crystal	space group	system	functional	remark	result	lab value
ilmenite CdSnO3	R-3	-	rev-vdW-DF2	-	net magnetic moment 0.00 μB/atom	-
monoclinic AlNbO$_4$	-	-	HSE06	-	formation energy -2.95 eV/atom	-
Cd4 Ge1 Se6	Cc	-	strained cells' stresses (r2SCAN)	-	longitudinal modulus, as AMSET was given it 57 GPa	-
calcium ferrite-type CaAl$_2$O$_4$	Pnma	-	DD-r2SCANH	-	theoretical band gap 8.44 eV	-
(01$\bar{1}$2) Cu2 Ge1 S4 Sr1 surface	P3$_2$21	-	r2SCAN	-	ionization energy 5.26 eV	-
Ca1 N2 Zr1	R$\bar{3}$m	-	r2SCAN	-	lattice thermal conductivity in its best direction at 300 K by the Boltzmann equation in r2SCAN 14.70 W/(m K)	-
(310) Al1 La5 Te4 surface	I4/m	-	r2SCAN	-	work function 3.02 eV	-
Ag1 Ga2 Na1 O4	I$\bar{4}$	-	HSE06	-	theoretical least direct gap 2.87 eV	-
λ-LaBO$_3$	-	-	Boltzmann equation in r2SCAN	-	share of the lattice thermal conductivity that is tunnelling between modes at 300 K by the Boltzmann equation in r2SCAN 7.34 %; ratio of the best direction's lattice thermal conductivity to the worst's at 300 K by the Boltzmann equation in r2SCAN 1.03; lattice thermal conductivity in its worst direction at 300 K by the Boltzmann equation in r2SCAN 4.04 W/(m K); mean width of the phonons, as a share of their frequency, at 300 K by the Boltzmann equation in r2SCAN 2.28 %; mean lattice thermal conductivity at 300 K by the Boltzmann equation in r2SCAN 4.10 W/(m K); mean lattice thermal conductivity in r2SCAN at 300 K in grains of 20 nm 2.24 W/(m K)	-
Sc3AsTe2	C2/m	-	r2SCAN+rVV10, with independent particles	-	film's extinction coefficient k at 365 nm 1.57; film's refractive index n at 365 nm 3.08	-
double perovskite Sr$_2$MgOsO$_6$	-	-	r2SCAN, for the best-conducting or the mean polarisation	-	energy of the lowest plasmon for the best-conducting or the mean polarisation 0.96 eV	-
α-Bi$_2$O$_2$(SeO$_3$)	Aem2	-	r2SCAN	-	theoretical band gap 3.43 eV	-
(021) CrB-type ZrAl surface	-	-	r2SCAN+rVV10	-	work function 4.52 eV	-
Cu2BeGeTe4	I-4	-	Boltzmann equation in r2SCAN	-	share of the lattice thermal conductivity that is tunnelling between modes at 300 K by the Boltzmann equation in r2SCAN 0.50 %; ratio of the best direction's lattice thermal conductivity to the worst's at 300 K by the Boltzmann equation in r2SCAN 1.10; lattice thermal conductivity in its worst direction at 300 K by the Boltzmann equation in r2SCAN 10.84 W/(m K); mean width of the phonons, as a share of their frequency, at 300 K by the Boltzmann equation in r2SCAN 1.06 %; mean lattice thermal conductivity in r2SCAN at 300 K 11.55 W/(m K)	-
In2 O5 V1	Pna2$_1$	-	HSE06	without scattering by spins, k-mesh untested	lattice thermal conductivity along a at 300 K by the Boltzmann equation in HSE06 5.03 W/(m K); lattice thermal conductivity along b at 300 K by the Boltzmann equation in HSE06 3.95 W/(m K); lattice thermal conductivity along c at 300 K by the Boltzmann equation in HSE06 5.33 W/(m K); mean lattice thermal conductivity with one isotope of each element at 300 K by the Boltzmann equation in HSE06 4.78 W/(m K); lattice thermal conductivity in its best direction at 300 K by the Boltzmann equation in HSE06 5.33 W/(m K)	-
K1 O3	I4/mcm	-	r2SCAN	-	formation energy -0.67 eV/atom	formation enthalpy = -62.2 kcal/mol (298 K)
LaF3	P63/mmc	-	r2SCAN	-	electronic permittivity by r2SCAN 2.76	-
Bi1 Na3 O4	P2/c	-	r2SCAN	-	volume 12.9 Å³/atom	volume = 13.08 Å³/atom (diffraction)
sulvanite-type Cu$_3$NbSe$_4$	-	-	r2SCAN+rVV10	-	density 5.63 g/cm³; energy above competing phases -72 meV/atom; cohesive energy 4.32 eV/atom	-
F4 Sr1 Zn1	C2/c	-	HSE06	-	theoretical band gap 6.99 eV	-
Cs2NaTbCl6	Fm-3m	-	r2SCAN+rVV10	-	formation energy -2.54 eV/atom	-
Al1 Cd2 Cu1 Te4	I$\bar{4}$2m	temperature: 300, grain: 50, mass of: Cd, mass: 200.6	Boltzmann equation in r2SCAN+rVV10, with Cd's mass set to 200.6	-	mean lattice thermal conductivity in grains of 50 nm at 300 K by the Boltzmann equation in r2SCAN, with one element's mass changed 1.41 W/(m K)	-
(310) Bi1 O8 P2 Y1 surface	I$\bar{4}$m2	-	r2SCAN	-	surface energy 0.76 J/m2	-
(131) C1 V3 surface	Cmcm	-	r2SCAN	-	work function 3.84 eV	-